First-principles data

Compound	Symmetry	System	lab value	Functional	Remark	Atomic volume [Å^3/atom]
2H-Ag	-	ε<sub>biax</sub> = -1.5% in the (0001) plane	unstrained Ag (P63/mmc): volume 17.81 Å³/atom (diffraction)	EAM (force field)	-	16.8
Zn5SSe4	R3m	+0.5% biaxial strain in the (0001) plane	-	Stillinger-Weber (force field)	-	22.3
Ga2B2N3As	P-6m2	-	-	rev-vdW-DF2	-	14.1
B3PAs2	Imm2	+0.8% biaxial strain in the (100) plane	-	DFT-r2SCAN	-	13.2
ordered In<sub>0.8</sub>Ga<sub>0.2</sub>P<sub>0.6</sub>Sb<sub>0.4</sub>	No. 160	ε<sub>biax</sub> = -0.75% in the (0001) plane	-	PET-MAD-S 1.6 (machine-learned potential)	-	27.8
ordered In<sub>0.5</sub>Ga<sub>0.5</sub>Sb	No. 156	-3.6% [11-20] uniaxial strain	-	DFT (LDA)	-	30.2
YSc<sub>2</sub>Ga<sub>2</sub>N<sub>5</sub>	No. 160	-	-	MACE-MPA-0 (machine-learned potential)	-	11.3
CuZr	No. 8	ε<sub>biax</sub> = -1% in the (100) plane	-	EAM (force field)	doubtful: it relaxed to a cell whose proportions differ from the given one's by over 8%	18.0
Fe<sub>3</sub>Pt<sub>6</sub>Ni<sub>2</sub>Ag	No. 12	ε<sub>biax</sub> = +2.4% in the (010) plane	-	SevenNet-0 (machine-learned potential)	-	14.6
ordered Hf<sub>0.25</sub>Zr<sub>0.75</sub>O<sub>2</sub>	No. 25	ε<sub>biax</sub> = +2.4% in the (100) plane	-	DFT-PBEsol	-	11.3
Pb<sub>3</sub>HfZr<sub>2</sub>S<sub>9</sub>	No. 156	-	-	DFT-r2SCAN	-	25.9
Zr2Si3C3Sn2	R3m	-	-	DFT (LDA)	-	15.9
NiSi	No. 225	-	NiSi (Pnma): volume 12.15 Å³/atom (diffraction)	vdW-DF2	-	14.6
ordered Sn<sub>0.75</sub>Si<sub>0.25</sub>	No. 186	-	-	DFT-r2SCAN	-	31.0
YbSiCO	No. 156	-	-	DFT-PBEsol	-	14.9
MoAg	No. 221	-	-	r2SCAN+rVV10	-	16.3
V2CN	P4/mmm	-	-	DFT (LDA)	-	8.5
GeSi3	P-4m2	-	-	vdW-DF-cx	-	21.3
PtNi<sub>3</sub>Ga<sub>4</sub>	No. 146	-	-	DFT-PBE	-	13.5
Ti<sub>3</sub>Co<sub>3</sub>Ge<sub>2</sub>Si	No. 174	-	-	SevenNet-l3i5 (machine-learned potential)	-	13.5
Si2GeSn	P-4m2	-	-	PET-MAD-S 1.6 (machine-learned potential)	-	24.3
HfTa7N8	Cmmm	-	-	DFT-PBEsol	-	10.6
NiMo	No. 123	-	-	SevenNet-l3i5 (machine-learned potential)	-	13.2
ordered Mg<sub>0.5</sub>Zn<sub>0.5</sub>O	No. 156	-	-	DFT (LDA)	-	11.5